Computed values

1. TiSiO4 (space group P2): GGA-PBEsol mean atomic volume 15.9 Å³/atom
2. V6O7F5 (space group C2): GGA-PBEsol density 4.500 g/cm3, mean nearest-neighbor separation 1.912 Å, length of lattice vector a 6.452 Å, unit-cell parameter b 6.573 Å, cell length c 8.921 Å, β angle of the conventional unit cell 90.38 degrees
3. CrTaO4 (space group Cmmm): MACE-MPA-0 (machine-learned potential) mean atomic volume 11.3 Å³/atom
4. HfSn3Se8 (space group Cmmm), at 1 GPa: GGA-PBEsol mean atomic volume 24.7 Å³/atom
5. WSiC2 (space group P63mc): SevenNet-0 (machine-learned potential) lowest zone-center optical phonon frequency (negative if imaginary) 46.21 1/cm
6. Ba3ZrOsO7 (space group I4mm), on the lattice of Sr3ZrOsO7: r2SCAN+rVV10 (remark: doubtful: the run may have ended in a false, metastable or unconverged electronic or spin state) DOS near EF (about ±0.4 eV) 0.256 states/eV per atom, degree of spin polarisation around EF -1.34 %, largest local magnetic moment (spin contribution) 0.190 μB
7. BaPbZr2O6 (space group P4/mmm), -0.5% biaxial strain in the (001) plane: GGA-PBE mean atomic volume 14.8 Å³/atom
8. β-Sn3N4, +2% uniaxial strain along [0001]: CHGNet 0.3.0 (machine-learned potential) energy difference ΔE with respect to the unstrained lattice 1.597 meV per atom, tension-positive uniaxial stress 1.278 GPa
9. BiTaO4 (space group I41/a): PBE0@PBE calculated Eg 5.27 eV; vs observed: BiTaO4 (P-1): band gap = 3.06 eV (powder, UV-vis diffuse reflectance)
10. TaNbCN (space group P3m1), at 2.5 GPa: PW91 mean atomic volume 10.9 Å³/atom
11. TaNbC2 (space group P-6m2), -1.6% biaxial strain in the (0001) plane: PET-OMat-S (machine-learned potential) lowest zone-center optical phonon frequency (negative if imaginary) 130.8 1/cm
12. HfTiC2 (space group P4/mmm): r²SCAN stiffness matrix element C33 529.6 GPa, stiffness matrix element C44 182.8 GPa, Poisson's ratio (Voigt–Reuss–Hill average) 0.198, longitudinal wave speed cL in a polycrystal 7.454 km/s, S-wave velocity of the polycrystalline material 4.573 km/s, elastic-constant Debye temperature TD 667.5 K